## cubic BAs
vdW-DF-cx results
lattice parameter a: 4.783 Å
measured: a = 4.78 Å (zincblende, 298 K)

## tetragonal BaTiO3
BLYP results
calculated E_g: 1.85 eV
measured: band gap 3.3 eV (tetragonal)

## YBCO (Ba2YCu3O7)
r²SCAN+U results
Cu spin magnetic moment m_s: 0.56 μB

## C16 Zr2Ni (#140)
vdW-DF3-opt2 results
lattice parameter a: 6.454 Å
c: 5.175 Å
measured: a = 6.483, c = 5.267 Å (CuAl2 (C16) type, 298 K)

## FeSi-type OsSi (P213), on the r2SCAN structure
HSE06 with spin-orbit coupling results
calculated E_g (direct): 0.82 eV
measured: band gap 0.34 eV (cubic FeSi type, 300 K)

## rock salt CsH
HSEsol results
lattice parameter a: 6.270 Å
measured: a = 6.39 Å (powder, 300 K)

## orthorhombic PbHfO3 (#55)
r2SCAN results
lattice parameter a: 5.870 Å
lattice parameter b: 11.734 Å
c: 8.187 Å
measured: a = 5.84, b = 11.7, c = 8.19 Å (single crystal, 295 K, single-crystal X-ray diffraction, on the paper's own axes)

## lacunar spinel GaNb4S8
r²SCAN0 results
formation energy: -1.28 eV atom⁻¹

## monoclinic Li2WO3(TeO3) (#14)
optB88-vdW results
atomic volume: 12.3 A^3/atom
measured: volume 12.21 Å³/atom (293 K, diffraction)

## olivine-type Cd2GeO4 (#62)
r²SCANh results
calculated E_g (direct): 2.63 eV

## A15 V3Sn (Pm-3n)
PBE results
atomic volume: 15.3 A^3/atom
measured: volume 15.23 Å³/atom (diffraction)

## beta-Ti3Au (#223)
vdW-DF3-opt2 results
lattice parameter a: 5.063 Å
measured: a = 5.094 Å (A15)